Computed values

Crystal, Space group, Theory, Formation energy [eV/atom], experimental value
tetragonal Bi₄Nb₁₂O₁₃Ta₆, "P4/mmm, no. 123", r2SCAN meta-GGA, -1.59, -
trigonal Al₂C₂Ca, "P3̄m1, no. 164", r2SCAN meta-GGA, -0.36, -
orthorhombic Bi₂Mg, "Cmcm, no. 63", r2SCAN+rVV10, -0.04, -
orthorhombic N₃WY, "Pnma, no. 62", r2SCAN meta-GGA, -1.22, -
Nb2MoSe, P4/nmm, DFT (PBEsol), -0.39, -
trigonal Se₂Si, "P3̄m1, no. 164", HSE06+D3, -0.44, "Se2Si (Ibam): formation enthalpy = -180 kJ/mol, or -0.61 eV/atom (298 K, thermochemical tables)"
orthorhombic Ge₃La₂S₂Se₃Te₅, "Pmn2₁, no. 31", vdW-DF3-opt2, -0.80, -
Sn4Se3S, R-3m, r2SCAN+rVV10, -0.42, -
C10H17, P-1, HSE06+D3, -0.14, -
orthorhombic ordered PtHg₀.₂₅Zn₀.₇₅, "Pmmm, no. 47", r2SCAN meta-GGA, -0.46, -
orthorhombic Cs₂CuTe₄TlV, "P2₁2₁2₁, no. 19", r2SCAN meta-GGA, -0.73, -
tetragonal Cs₄Se₄V, "P4₂/nmc, no. 137", r2SCAN meta-GGA, -1.30, -
rhombohedral Ba₄FeNiO₁₂Re₂, "R3̄m, no. 166", r2SCAN meta-GGA, -2.37, -
monoclinic IrSe₅Tb₆, "C2/m, no. 12", r2SCAN meta-GGA, -1.92, -
hexagonal MoN₃V₂, "P6̄m2, no. 187", r2SCAN meta-GGA, -1.05, -
Lu3ZrHgTl3, R-3m, r2SCAN meta-GGA, -0.28, -
orthorhombic Pb₂Pt₃Sb, "Cmcm, no. 63", r2SCAN meta-GGA, -0.37, -
hexagonal C₃ReW₂, "P6̄2c, no. 190", DFT (PBEsol), -0.16, -
trigonal HfPt₃S₈, "P3̄m1, no. 164", r2SCAN+rVV10, -0.71, -
IrTa3O9, P6322, r2SCAN meta-GGA, -2.44, -
HfZrRuPtSb2, Pmm2, r2SCAN meta-GGA, -0.98, -
Heusler Ru₂SnTi, -, r2SCAN meta-GGA, -0.65, -
orthorhombic Na₃O₇W₂, "Cmc2₁, no. 36", r2SCAN+rVV10, -2.31, -
hexagonal OsS₆V₂, "P6₃/mcm, no. 193", r2SCAN+rVV10, -0.91, -
rhombohedral ordered ZnGa₀.₅Al₀.₅, "R3m, no. 160", r2SCAN+rVV10, 0.06, -
triclinic PdPt₉Sb₂Se₆, "P1, no. 1", r2SCAN meta-GGA, -0.36, -
ScAl4, Cmmm, r2SCAN meta-GGA, -0.35, -
triclinic IrTe₂, "P1̄, no. 2", vdW-DF-cx, -0.24, -
tetragonal B₂BaRh₂, "I4/mmm, no. 139", r2SCAN meta-GGA, -0.58, -
tetragonal AsSbSrZn, "I4/mmm, no. 139", r2SCAN+rVV10, -0.78, -
rhombohedral Nb₃O₆Y, "R32, no. 155", HSE06 hybrid DFT, -2.87, -
orthorhombic B₆GeLi, "Cmce, no. 64", r2SCAN+rVV10, -0.19, -